Calculated properties

| compound | symmetry | case | theory | result | expt. |
|---|---|---|---|---|---|
| In₂AlPSb₂ | Cm | - | PET-OMAD-S (machine-learned potential) | elastic-constant Debye temperature TD 233.7 K | - |
| Sc₄InAl₂GaN₈ | P2/m | - | DFT (PBEsol) | cell length a 5.380 Å; b 3.085 Å; unit cell dimension c 10.26 Å | - |
| TlYS2 | R-3m | neutral S vacancy, 28-atom cell | DFT (r2SCAN) | average outward displacement of the defect's nearest neighbors 0.144 Å; displacement d_max of the most displaced host atom 0.328 Å | - |
| InGa2P3 | Imm2 | - | DFT (PBEsol) | cell volume per atom 21.7 Å³ per atom | - |
| rock-salt hafnium mononitride | Fm3̄m | - | DFT (r2SCAN) | cell volume per atom 11.6 Å³ per atom | volume 11.53 Å³/atom (diffraction) |
| Cs₂PdHgICl₅ | I4mm | - | PW91 | average electron effective mass 0.71 m_e | - |
| (110)-oriented calcium hexaboride surface | Pm3̄m | thickness t = 11.7 Å | PET-MAD-S 1.6 (machine-learned potential) | surface energy per unit area 3.44 J/m² | - |
| (100)-oriented perovskite lanthanum scandate surface | - | thickness t = 8.6 Å | r2SCAN+D3(BJ) | VBM depth below vacuum 5.92 eV | - |